DFT results

formula	space group	system	measured	functional	result
Rb₂CuI₃	Pnma, No. 62	-	-	HSEsol	formation enthalpy -1.21 eV/atom
Ag₂BaGeS₄	I4̄2m, No. 121	-	-	r²SCAN	net spin moment 0.00 μB per atom
RbAuF4	I4/mcm	-	-	HSEsol	net spin moment 0.00 μB per atom
Al3PSe3	Pmn21	-	-	r²SCAN	average volume per atom 23.7 Å3/atom
Mg₃V₂O₅	R3̄m, No. 166	-	-	r²SCAN	crystal density 4.45 g/cc; formation energy ΔE_cp relative to the most competing phases 14 meV/atom; cohesive energy 5.54 eV/atom
Si₂(CN₂)N₂	Aea2, No. 41	-	-	GGA-PBE	average volume per atom 13.6 Å3/atom
alpha-lithium boron nitride	-	-	formation enthalpy -534.5 kJ/mol (high-temperature oxide melt drop solution calorimetry)	r²SCAN	formation enthalpy -0.96 eV/atom
ReP₂O₇	R3̄, No. 148	-	-	r2SCANh	average volume per atom 13.6 Å3/atom
Tl₂Hg₃S₄	C2, No. 5	-	-	r2SCAN+rVV10	formation enthalpy -0.28 eV/atom
LiScSe₂	C2/m, No. 12	-	-	r2SCAN+D4	formation enthalpy -1.80 eV/atom
Ca₃YGeSi₅	Amm2, No. 38	-	-	r²SCAN	formation enthalpy -0.57 eV/atom
GeTa₂Te₄	C2/c, No. 15	-	-	r²SCAN	crystal density 8.01 g/cc; formation energy ΔE_cp relative to the most competing phases -63 meV/atom; cohesive energy 4.55 eV/atom; N(E_F) 0.04 per eV per atom
NaLi₂YP₂	P3̄m1, No. 164	-	-	r²SCAN	formation enthalpy -1.08 eV/atom
YPaO4	I41/amd	-	-	r²SCAN	clamped-ion permittivity ε_∞ computed with the r2SCAN functional 5.01
(C₄N₂Cl₄)(Cl₂)₂	P1̄, No. 2	-	-	r2SCAN+D4	computed min. direct gap 2.75 eV
Mg3BeSe4	I-42m	element: Mg	-	r²SCAN	principal EFG component V_zz at Mg 0.93 10²¹ V/m²; EFG asymmetry parameter η at Mg 0.00; quadrupole coupling of ²⁵Mg 4.45 MHz; frequency of ²⁵Mg's highest NQR line 1.34 MHz